Calculated properties

## ZnTe (space group R-3m)
PBEsol+D3(BJ) results
hole eff. mass (directional harmonic avg.): 0.371 m₀
lab value: ZnTe (zincblende, F-43m): hole mass 0.65 m_e (300 K)

## Y3CuSiSe7 (space group P6_3), neutral lithium interstitial defect (Li_i), 24-atom supercell
r2SCANh results
theoretical energy separation between the highest filled and lowest empty states: 0.000 eV
M_tot per cell: 1 Bohr magnetons
maximum site-projected spin moment: 0.143 Bohr magnetons

## LaAgCu, (110) film, approximately 8 Å thick, indexed in the ordered unit cell, with Lu on the outermost La sites
HISS results
DOS within ~0.2 eV of E_F: 0.512 states/eV per atom

## In3SeF7 (space group P3m1)
HSE06+D3 results
average volume per atom: 21 A^3/atom

## CaBiTeSeBr (space group C2/m)
r²SCAN results
average distance between Se and its 4 nearest neighbours: 2.975 Å
average distance between Te and its 4 nearest neighbours: 3.093 Å

## HfTiNi8 (space group P4/m)
HSE results
average volume per atom: 12 A^3/atom

## Ti4VPd3(110) slab (space group P4/mmm), 8.1 Å thick film
GGA-PBEsol results
remark: doubtful: the average over energy may be far from the value at the Fermi level itself, and can even change the other way
DOS within ~0.2 eV of E_F: 1.381 states/eV per atom

## SrPtCuGa2 (space group P4/nmm), zinc substituting for gallium (Zn_Ga) (5-fold site), with 25% zinc
TM results
DOS within ~0.4 eV of E_F: 0.459 states/eV per atom

## Cd4O2TeSe (space group I-4)
HSEsol results
average volume per atom: 22 A^3/atom

## Cd2ZnSe3(110) slab (space group Cmc2_1), 12.3 Å thick film
HSE12 results
theoretical energy band gap: 2.6 eV
lab value: bulk Cd2ZnSe3 (alloy, P63mc): band gap 1.99 eV (295 K, photoluminescence)

## BaRuO4 (space group P2_1/c), nitrogen substituting for oxygen (N_O) (site 4 of 4), 1 out of 16
PBE0 results
theoretical width of the largest electronic gap close to E_F: 2.544 eV
theoretical energy separation between the highest filled and lowest empty states: 2.544 eV
M_tot per cell: 7 Bohr magnetons
maximum site-projected spin moment: 0.945 Bohr magnetons

## famatinite (Cu3SbS4), tellurium substituting for sulfur (Te_S), 1 out of 16
r²SCAN results
unit-cell parameter a: 5.417 Å
lattice constant c: 10.83 Å
mean dopant-site bond length (CN = 4): 2.592 Å
relative variation of the volume per atom: 2.531 %

## LaScAl2(110) slab (space group P4/mmm), 10.0 Å thick film
HSE results
DOS within ~0.2 eV of E_F: 0.459 states/eV per atom

## AuI (gold(I) iodide) (space group C2/m), sheet, number of layers: 4
r2SCAN+D3(BJ) results
electron band mass: 1.26 m₀

## CdZnS2(110) slab (space group Pmc2_1), 3.4 Å thick film
HISS results
ionisation energy: 6.8 eV

## NaIrPb2O6 (space group R3)
r2SCAN-L results
DOS within ~0.4 eV of E_F: 0.401 states/eV per atom

## SrRhO4 (space group C2/c)
MACE-MPA-0 (machine-learned potential) results
Debye temperature from elastic wave velocities: 277.4 K

## La2Ir4GeAs3 (space group P-4m2), Sn substituting for Ge, 1 in 4
r2SCAN+SOC results
substitution energy E_sub: 0.9 eV

## ScIn2AlN4 (space group Amm2), cadmium substituting for scandium (Cd_Sc), 1 out of 4
GGA-PBEsol results
M_tot per cell: 1 Bohr magnetons
maximum site-projected spin moment: 0.189 Bohr magnetons

## MgZn3O4(010) slab (space group P2_1/m), 7.5 Å thick film
DFT-LDA results
conduction band minimum below the vacuum level: 4.9 eV

## Mg3PdAu5Zn3 (space group Imm2)
optB88-vdW results
remark: doubtful: it includes the strain energy of another functional's geometry
ΔE_f: -0.4 eV per atom

## Rb2O (rubidium oxide) (space group R-3m), neutral rubidium vacancy (V_Rb) (site 2 of 2), 24-atom host supercell, Rb-rich regime
r²SCAN results
remark: doubtful: it includes the strain energy of another functional's geometry
energy of formation: 2.1 eV

## Ta4Ir5Zn (space group P4/mmm), (110) surface, 8.1 Å film
r2SCAN+rVV10 results
remark: doubtful: it includes the strain energy of another functional's geometry
specific surface energy: 3.2 J/m2

## TiTa6Nb2 (space group P-3m1), Hf substituting for Nb, 1 in 8
r²SCAN results
substitution energy E_sub: 0.4 eV